DFT results

PtCdS2 (P4/mmm) by DFT (PBE) (remark: without LO-TO splitting) -> highest-frequency Γ mode without LO–TO splitting 277 1/cm
L10 AuCu (P4/mmm, #123), (001) in-plane biaxial strain of +0.5% by r2SCAN meta-GGA (remark: without LO-TO splitting) -> highest-frequency Γ mode without LO–TO splitting 190 1/cm
GeSi2 (I-4m2, #119) by PET-OMat-S (machine-learned potential) (remark: without LO-TO splitting) -> highest-frequency Γ mode without LO–TO splitting 472 1/cm
Ga3AsSb2 (I-4m2, #119) by DFT (PBE) (remark: without LO-TO splitting) -> highest-frequency Γ mode without LO–TO splitting 233 1/cm
LiCaMg2 (P4/mmm, #123) by MACE-MPA-0 (machine-learned potential) (remark: without LO-TO splitting) -> highest-frequency Γ mode without LO–TO splitting 300 1/cm
KH2PO3S (Cm, #8), (010) in-plane biaxial strain of +1% by DFT (PBEsol) (remark: without LO-TO splitting) -> highest-frequency Γ mode without LO–TO splitting 2274 1/cm
Tl3BiCl6 (Fm-3m, #225) by MACE-MPA-0+D3(BJ) (machine-learned potential) (remark: without LO-TO splitting) -> highest-frequency Γ mode without LO–TO splitting 275 1/cm
zinc-blende GaN (F-43m) by LAK (remark: without LO-TO splitting) -> highest-frequency Γ mode without LO–TO splitting 493 1/cm [lab value: highest zone-centre phonon 552 cm⁻¹]
lead zirconate titanate 50/50 (Pmm2, #25), (001) in-plane biaxial strain of -0.5% by DFT (PBEsol) (remark: without LO-TO splitting) -> highest-frequency Γ mode without LO–TO splitting 722 1/cm
Al8P7Sb (Cm, #8) by PET-OMat-S (machine-learned potential) (remark: without LO-TO splitting) -> highest-frequency Γ mode without LO–TO splitting 447 1/cm
hcp Sn (P63/mmc) by PBE+rVV10L (remark: without LO-TO splitting) -> highest-frequency Γ mode without LO–TO splitting 104 1/cm [lab value: Sn (β-Sn, I41/amd): highest zone-centre phonon 126.6 cm⁻¹ (Γ5 mode, zero-pressure value of fit to pressure data, Raman spectroscopy)]
KNbSe3 (R3m, #160) by DFT (PBEsol) (remark: without LO-TO splitting) -> highest-frequency Γ mode without LO–TO splitting 243 1/cm
Ga2Al3N4As (R3m, #160) by PET-OMAD-S (machine-learned potential) (remark: without LO-TO splitting) -> highest-frequency Γ mode without LO–TO splitting 753 1/cm
molybdenum(IV) sulfide, two-dimensional crystal, +1.5% uniaxial strain along the shortest lattice vector by GFN1-xTB (tight binding) (remark: without LO-TO splitting) -> highest-frequency Γ mode without LO–TO splitting 406 1/cm
tetragonal strontium tungsten oxide, at 6 gigapascals by DFT (PBE) (remark: without LO-TO splitting) -> highest-frequency Γ mode without LO–TO splitting 917 1/cm [lab value: SrWO4 (I41/a) at ambient pressure: highest zone-centre phonon 921 cm⁻¹ (room-temperature Raman scattering)]
rock-salt ScN (Fm-3m), -3% biaxial strain in the (001) plane by PET-OMat-S (machine-learned potential) (remark: without LO-TO splitting) -> highest-frequency Γ mode without LO–TO splitting 371 1/cm [lab value: ScN (Fm-3m): highest zone-centre phonon 340.7 cm⁻¹ (film, spectroscopic ellipsometry)]
Li5Cl4Br (I4/mmm, #139), at 4 gigapascals by DFT (PBEsol) (remark: without LO-TO splitting) -> highest-frequency Γ mode without LO–TO splitting 404 1/cm [lab value: LiBr0.2Cl0.8 (alloy, Fm-3m): highest zone-centre phonon 189 cm⁻¹ (film, 295 K, far-infrared transmission minimum)]
Ca6SnSiN2 (Fm-3m) by DFT (PBEsol) (remark: without LO-TO splitting) -> highest-frequency Γ mode without LO–TO splitting 395 1/cm
MnVAs2 (P-3m1, #164) by PET-OMat-S (machine-learned potential) (remark: without LO-TO splitting) -> highest-frequency Γ mode without LO–TO splitting 268 1/cm
PbSi3C4 (P3m1, #156) by DFT (PBEsol) (remark: without LO-TO splitting) -> highest-frequency Γ mode without LO–TO splitting 904 1/cm
hexagonal lanthanum(III) oxide (P-3m1, #164), sheared by +4.5% between the [1-100] and [11-20] axes by PET-OMAD-S (machine-learned potential) (remark: without LO-TO splitting) -> highest-frequency Γ mode without LO–TO splitting 355 1/cm [lab value: unstrained La2O3 (P-3m1): highest zone-centre phonon 408 cm⁻¹ (single crystal, Raman spectroscopy)]
CoCuAl2 (R3m, #160) by MACE-MPA-0 (machine-learned potential) (remark: without LO-TO splitting) -> highest-frequency Γ mode without LO–TO splitting 316 1/cm
zirconium titanate (R-3m, #166) by DFT (PBEsol) (remark: without LO-TO splitting) -> highest-frequency Γ mode without LO–TO splitting 596 1/cm [lab value: ZrTiO4 (zirconium titanate, Zr/Ti disordered, Pbcn): highest zone-centre phonon 790 cm⁻¹ (powder, Raman spectroscopy)]
ThHg2 (P6_3/mmc, #194), (10-10) in-plane biaxial strain of -3.6% by MACE-MPA-0 (machine-learned potential) (remark: without LO-TO splitting) -> highest-frequency Γ mode without LO–TO splitting 137 1/cm
Sn3SiO8 (R-3, #148) by DFT (PBEsol) (remark: without LO-TO splitting) -> highest-frequency Γ mode without LO–TO splitting 708 1/cm
BST 50/50 (Fm-3m, #225) by MACE-MPA-0 (machine-learned potential) (remark: without LO-TO splitting) -> highest-frequency Γ mode without LO–TO splitting 759 1/cm
HfVN2 (Imm2, #44) by PET-OMat-S (machine-learned potential) (remark: without LO-TO splitting) -> highest-frequency Γ mode without LO–TO splitting 632 1/cm
wurtzite GaAs (P63mc) by DFT (PBE) (remark: without LO-TO splitting) -> highest-frequency Γ mode without LO–TO splitting 253 1/cm [lab value: GaAs (P63mc): highest zone-centre phonon 267 cm⁻¹ (nanostructure, Raman scattering at room temperature)]
molybdenum(IV) selenide, two-dimensional crystal, biaxial in-plane strain ε = +1% by MACE-MPA-0+D3(BJ) (machine-learned potential) (remark: without LO-TO splitting) -> highest-frequency Γ mode without LO–TO splitting 336 1/cm
B3NP2 (P3m1) by DFT (PBEsol) (remark: without LO-TO splitting) -> highest-frequency Γ mode without LO–TO splitting 979 1/cm
indium sesquioxide (R3m, #160) by DFT (PBEsol) (remark: without LO-TO splitting) -> highest-frequency Γ mode without LO–TO splitting 593 1/cm [lab value: In2O3 (Ia-3): highest zone-centre phonon 636 cm⁻¹ (at 10 K, by Raman spectroscopy, on a single crystal)]
Ruddlesden-Popper dibarium stannate, (001) in-plane biaxial strain of +3% by DFT (PBEsol) (remark: without LO-TO splitting) -> highest-frequency Γ mode without LO–TO splitting 539 1/cm